Computed values

Q: What does r²SCAN give for trigonal LaVMn₂ (P3̄m1, no. 164)?
A: The largest atomic moment is 3.46 μB, the magnetisation is 0.00 T and the size of the spin polarisation at Fermi level is 0.00 %.

Task: estimate the r²SCAN+U result for monoclinic NiIn₂SnO₆ (P2₁/c, no. 14).
Answer: formation energy -1.7 eV/atom

Q: What does G0W0 with the Bethe-Salpeter equation (from r²SCAN) give for orthorhombic ScGaAl₂O₆ (Pna2₁, no. 33)?
A: The computed optical gap by G0W0 and the Bethe-Salpeter equation is 6.23 eV, the energy of the lowest direct exciton by G0W0 and the Bethe-Salpeter equation is 6.23 eV and the computed binding energy of the exciton that the optical gap counts is 0.77 eV.

Q: What does r²SCAN give for tetragonal LiCaCuGeSe₄ (I4̄, no. 82)?
A: The density is 4.43 g/cm³, the energy above competing phases is 59 meV/atom and the cohesive energy is 3.67 eV/atom.

Q: What does the learned potential PET-MAD, at its own relaxed structure and not DFT's give for monoclinic Ga₆B₅ (P2₁, no. 4)?
A: The volume in a learned potential, at its own relaxed structure is 14.63 Å³ per atom, the formation energy in a learned potential, at its own relaxed structures is 0.224 eV per atom and the energy above rivals in a learned potential, at its own relaxed structures is 224 meV per atom.

Q: What does r²SCAN give for the (101̄1) facet of rhombohedral SrNi₆PtAl₆O₁₈ (R3̄, no. 148) (remark: may be polar)?
A: The surface energy is 1.5 J/m2.

Task: estimate the r²SCAN+rVV10 result for monoclinic Cd₃TeO₅ (P2₁, no. 4).
Answer: magnetic moment 0.0 μB/atom

Task: estimate the r²SCAN result for triclinic InRhTiO₅ (P1̄, no. 2).
Answer: magnetic moment 0.0 μB/atom

Q: What does r²SCAN+rVV10 give for tetragonal CuPtS₂ (P4₂/m, no. 84)?
A: The volume is 17 Å³/atom.

Q: What does r²SCAN+U+rVV10 give for AgMnSbO4F2 (P-1)?
A: The formation energy is -1.7 eV/atom.

Q: What does r²SCAN+rVV10 give for monoclinic GeIr₂O₇ (P2₁/c, no. 14)?
A: The formation energy is -1.1 eV/atom.

Q: What does r²SCAN give for orthorhombic LiBaSr₂Sc₂GaAs₂O₅ (Cmme, no. 67)?
A: The shear modulus is 55 GPa and the Young's modulus is 135 GPa.

Q: What does r²SCAN give for the (110) surface of Mn2MoF7 (C2221)?
A: The surface energy is 0.7 J/m2.

Q: What does r²SCAN+rVV10 give for orthorhombic ZnCr₂ZrSe₆ (Pmma, no. 51)?
A: The computed band gap is 0.6 eV.

Q: What does r²SCAN give for tetragonal Mn₄Fe₄C (I4/mmm, no. 139)?
A: The volume is 11 Å³/atom.

Task: estimate the r²SCAN result for the (0 1 0) facet of orthorhombic ZnGaAlAs₂S (Imm2, no. 44).
Answer: surface energy 0.6 J/m2

When ZnSnO3 (R-3) is measured, the optical gap is 3.7 eV (at an unstated temperature, by optical absorption).
Task: estimate the HSE result for ilmenite-type zinc tin trioxide.
Answer: computed band gap 3.4 eV

Q: What does PBEsol+DMFT at 600 K with a fixed double counting, paramagnetic give for rhombohedral CrOs₂Rh₂ (R3̄m, no. 166) (double counting: fixed, bands: pbesol, kelvin: 600)?
A: The paramagnet's gap by DMFT is 0.0 eV, the lasting local moment by DMFT is 2.41 μB and the instantaneous local moment by DMFT is 3.07 μB.

Q: What does r²SCAN+rVV10 give for hexagonal CdAl₃Sb₅ (P6₃/mmc, no. 194)?
A: The density is 5.48 g/cm³, the energy above competing phases is 257 meV/atom, the cohesive energy is 2.87 eV/atom and the states at Fermi level is 0.41 per eV per atom.

Q: What does r²SCAN+U give for orthorhombic NiScO₃ (Cmcm, no. 63)?
A: The volume is 11 Å³/atom.

Task: estimate the r²SCAN result for tetragonal Sc₂Ir₂B (I4/mmm, no. 139).
Answer: volume 15 Å³/atom

Task: estimate the r²SCAN+U result for monoclinic Bi₂CoMnO₆ (C2/c, no. 15).
Answer: gain of the lowest order found, collinear or not, over the try's own 0.0 meV per magnetic atom, gain of a non-collinear order with the crystal held 0.0 meV per magnetic atom, gain of a non-collinear order over the lowest collinear one 0.0 meV per magnetic atom, gain of a non-coplanar order over the lowest flat or collinear one 0.0 meV per magnetic atom, lead of the lowest order, collinear or not, over parallel spins 0.0 meV per magnetic atom and magnetisation with spins free to turn 0.59 T

Q: What does PBEsol+DMFT at 600 K with a fixed double counting give for orthorhombic MnCoGa₆ (Cmmm, no. 65) (double counting: fixed, kelvin: 600)?
A: The magnetic ions' share of the states at the poorer edge of the gap by DMFT, taken as 0 if there is no gap or a wide band sets it is 0.00 %.

Task: estimate the r²SCAN result for trigonal InGa₃O₆ (P3̄m1, no. 164).
Answer: density 6.43 g/cm³, energy above competing phases 61 meV/atom and cohesive energy 4.76 eV/atom

Task: estimate the r²SCAN+rVV10 result for TlPb2BiSe4 (P4/mmm).
Answer: magnetic moment 0.0 μB/atom

Task: estimate the r²SCAN result for CaFe2O4-type BaGd₂O₄.
Answer: magnetic moment 0.0 μB/atom

Task: estimate the r²SCAN result for TiSnSi (P-1).
Answer: volume 19 Å³/atom

Task: estimate the r²SCAN+rVV10 result for Y2VTe5 (C2).
Answer: volume 31 Å³/atom

Q: What does the RPA on two polymorphs give for orthorhombic Li₂FeF₄ (Pbam, no. 55)?
A: The correction by the RPA to the energy above the start is 0.0 meV per atom and the energy above the start by the RPA is 0.0 meV per atom.

In the lab, MnBr2 (P-3m1) shows a formation enthalpy of -92 kcal/mol (298 K, from Mn(s) and liquid Br2, evaluated from literature data).
Task: estimate the r²SCAN+U+rVV10 result for trigonal MnBr₂ (manganous bromide) (P3̄, no. 147).
Answer: formation energy -1.2 eV/atom

Task: estimate the r²SCAN result for trigonal MgTaO (P3̄m1, no. 164).
Answer: formation energy -1.4 eV/atom

Q: What does r²SCAN give for Mn2Au3Si (Cmcm)?
A: The largest atomic moment is 4.20 μB, the magnetisation is 0.98 T, the size of the spin polarisation at Fermi level is 10 % and the lead of parallel spins over the best other order is 7 meV per magnetic atom.